According to r²SCAN, O6 Sb2 Tl1 (P42/mnm, No. 136) has an average volume per atom of 13.2 Å3/atom. At the r2SCAN+rVV10 level, beta-strontium cyanamide (R-3m, No. 166) shows an average volume per atom of 17.0 Å3/atom. In the lab, it shows a volume of 17.12 Å³/atom (293 K, diffraction). At the HSE06 level, Cl1 Nd1 Te1 (P4/nmm, No. 129) shows an average volume per atom of 27.2 Å3/atom. According to HSE06, Cd1 Ga1 In1 O6 Sn1 (R3, No. 146) has an average volume per atom of 11.7 Å3/atom. At the r2SCAN+U level, ZnMo2O4 (Pnma) shows an average volume per atom of 12.0 Å3/atom. According to r2SCAN+rVV10, rubidium potassium indium antimonide (RbK2InSb2) (Ibam, No. 72) (without spin polarization) has an average volume per atom of 41.0 Å3/atom. At the r²SCAN level, chromium aluminum germanide (Cr3Al2Ge4) (Pmmn, No. 59) shows an average volume per atom of 15.7 Å3/atom. According to r2SCAN+rVV10, HfSn intermetallic (P213, No. 198) (without spin polarization) has an average volume per atom of 22.2 Å3/atom. When HfSn (P213) is measured, the volume is 21.88 Å³/atom (diffraction).